Computed values

Q: What does GGA-PBEsol give for RuB2 (Pmmn, no. 59) (-2.4% uniaxial strain along [100], other dimensions held)?
A: The mean distance to the closest neighbouring atom is 1.912 Å, the shortest center-to-vertex distance in the B coordination polyhedron is 1.791 Å and the maximum first-shell bond length around boron is 1.854 Å.

Task: estimate the r²SCAN result for Rb2Li3VO4 (Ibam, no. 72).
Answer: highest spin magnetic moment among all atomic sites 1.750 μB

Q: What does LDA give for Al2GaAs3 (I-4m2) (+3% biaxial strain in the (110) plane, other dimensions held)?
A: The theoretical electronic band gap is 0.83 eV.

Task: estimate the LDA result for rock salt SnS.
Answer: E_form -0.61 eV atom⁻¹
Measurements on SnS (Pnma) find a formation enthalpy of -100 kJ/mol, or -0.518 eV/atom (298 K).

Task: estimate the GFN1-xTB (tight binding) result for InGa2As3 (Imm2, no. 44).
Answer: cell volume per atom 24.4 A^3/atom

Q: What does PET-MAD-S 1.6 (machine-learned potential) give for Ni4SiGe3 (Pm) (-1% biaxial strain in the (001) plane)?
A: The strain energy is 1.729 meV atom⁻¹ and the avg. in-plane stress (+ = tension) is -2.159 GPa.

Q: What does PBE+D3(BJ) give for SbSI (Pnma, no. 62)?
A: The theoretical density is 5.393 g/cm³, the mean distance to the closest neighbouring atom is 2.711 Å, the unit cell dimension a is 8.434 Å, the b lattice parameter is 4.056 Å, the unit-cell parameter c is 10.11 Å and the average distance from the I site to its 2 nearest neighbors is 3.119 Å.
In experiments on it, the density is 5.33 g/cm³ (308 K, X-ray) and a = 8.52, b = 4.1, c = 10.13 Å (diffraction, on the paper's own axes).

Task: estimate the PBE0 result for ScNbO4 (P-4m2, no. 115) (at 9 GPa).
Answer: theoretical smallest direct gap 4.341 eV
When ScNbO4 (monoclinic wolframite-type, P2/c) at ambient pressure is measured, the band gap is 4.8 eV (powder, UV-vis diffuse reflectance).

Q: What does GGA-PBEsol give for β-Si3N4 (P63/m, no. 176)?
A: The E_form is -1.36 eV atom⁻¹.
In the lab, Si3N4 (P63/m) shows a formation enthalpy of -828 kJ/mol (powder, 298.15 K, fluorine combustion calorimetry).

Q: What does optB88-vdW give for BaNiSe2 (R-3m, no. 166) (+2% biaxial strain in the (0001) plane, other dimensions held)?
A: The magnetic moment per atom is 0.00 μB per atom.

Task: estimate the GGA-PBE result for TiSi (Cmmm, no. 65) (-1.5% biaxial strain in the (001) plane).
Answer: cell volume per atom 14.3 A^3/atom

Task: estimate the mBJ result for ordered YGa0.5Al0.5O3 (P-6m2, no. 187).
Answer: me* 0.58 m0

Q: What does r2SCAN+D4 give for ordered In0.75Ga0.25Se (P3m1, no. 156) (+2% biaxial strain in the (0001) plane, other dimensions held)?
A: The theoretical electronic band gap is 0.42 eV.

Task: estimate the PW91 result for ordered Zr0.5Ti0.5TaSi (Amm2, no. 38) (at 12 GPa).
Answer: theoretical electronic band gap 0.00 eV

Q: What does LDA give for wurtzite GaN (P63mc)?
A: The me* is 0.18 m0.
In the lab, it shows an electron mass of 0.22 m_e (300 K, experimental literature value).

Q: What does GGA-PBE give for ordered Zr0.75Hf0.25O2 (Amm2, no. 38) (-2% uniaxial strain along [100])?
A: The cell volume per atom is 11.4 A^3/atom.

Q: What does PBE+U give for GdLaCo10 (Pmmm, no. 47)?
A: The highest spin magnetic moment among all atomic sites is 7.050 μB.

Task: estimate the GGA-PBEsol result for AlGaO3 (R3c, no. 161).
Answer: unit cell dimension a 4.890 Å, unit-cell parameter c 13.20 Å, theoretical density 5.273 g/cm³, mean distance to the closest neighbouring atom 1.885 Å, shortest center-to-vertex distance in the Ga coordination polyhedron 1.916 Å and maximum first-shell bond length around gallium 2.095 Å

Q: What does r²SCAN give for ordered Hf0.5Ti0.5O2 (P-4m2, no. 115) (at 3 GPa) (remark: doubtful)?
A: The harmonic mean of the directional hole effective masses is 1.202 m0.

Q: What does GGA-PBEsol give for Sr2HgOsO6 (Fm-3m)?
A: The theoretical density is 7.694 g/cm³, the mean distance to the closest neighbouring atom is 2.149 Å, the unit cell dimension a is 8.299 Å and the average distance from the Hg site to its 6 nearest neighbors is 2.238 Å.

Task: estimate the GGA-PBEsol result for Sr3GaNbO7 (I4mm, no. 107) (+1% biaxial strain in the (001) plane).
Answer: strain energy 1.961 meV atom⁻¹ and avg. in-plane stress (+ = tension) 2.466 GPa

Q: What does GGA-PBEsol give for AuAg3Sn4 (C2/m, no. 12) (on the lattice of AuCu3Sn4)?
A: The mean distance to the closest neighbouring atom is 2.635 Å and the average distance from the Ag site to its 8 nearest neighbors is 2.688 Å.

Q: What does LDA give for Janus SnSSe (P3m1 order with 50% unlike pairs) (remark: doubtful: it includes the strain energy of another functional's geometry)?
A: The total energy minus that of the P3m1 configuration in which 40% of pairs are unlike is 0.441 meV atom⁻¹.

Q: What does r2SCAN+rVV10 give for ordered CaSn0.5Ge0.5F4 (P4mm, no. 99) (at 1 GPa)?
A: The theoretical electronic band gap is 4.02 eV.

Task: estimate the SevenNet-l3i5 (machine-learned potential) result for Zn5SSe2Te2 (R3m) (remark: without LO-TO splitting).
Answer: highest Γ-point phonon frequency 288 cm^-1

Task: estimate the GGA-PBE result for AgBSi (P63/mmc, no. 194) (at 5 GPa).
Answer: cell volume per atom 13.8 A^3/atom

Q: What does GFN1-xTB (tight binding) give for ordered WS1.25Se0.75 (Cm, no. 8)?
A: The theoretical smallest direct gap is 1.821 eV.

Task: estimate the r²SCAN result for Li2InMg (Fm-3m) (at 2 GPa).
Answer: density of electronic states g(E) within roughly 0.2 eV on either side of the Fermi level 0.264 states/eV per atom

Task: estimate the GGA-PBEsol result for VW2N3 (Amm2) (+2.25% shear strain between [010] and [100]).
Answer: density of electronic states g(E) within roughly 0.2 eV on either side of the Fermi level 0.498 states/eV per atom

Q: What does PET-OMat-S (machine-learned potential) give for LaNbCoAu (Amm2, no. 38)?
A: The E_form is -0.05 eV atom⁻¹.

Task: estimate the SevenNet-0 (machine-learned potential) result for ordered Ge0.5Si2Sn0.5C2 (P3m1, no. 156).
Answer: Hill shear modulus 60.78 GPa, Young's modulus (Voigt–Reuss–Hill average) 160.2 GPa, elastic constant C11 233.7 GPa, elastic constant C12 93.68 GPa, elastic constant C13 101.1 GPa and elastic constant C33 261.7 GPa

Q: What does rev-vdW-DF2 give for Mg3GeO4 (Cm, no. 8) (+3% biaxial strain in the (010) plane, other dimensions held)?
A: The strain energy is 9.321 meV atom⁻¹ and the avg. in-plane stress (+ = tension) is 4.267 GPa.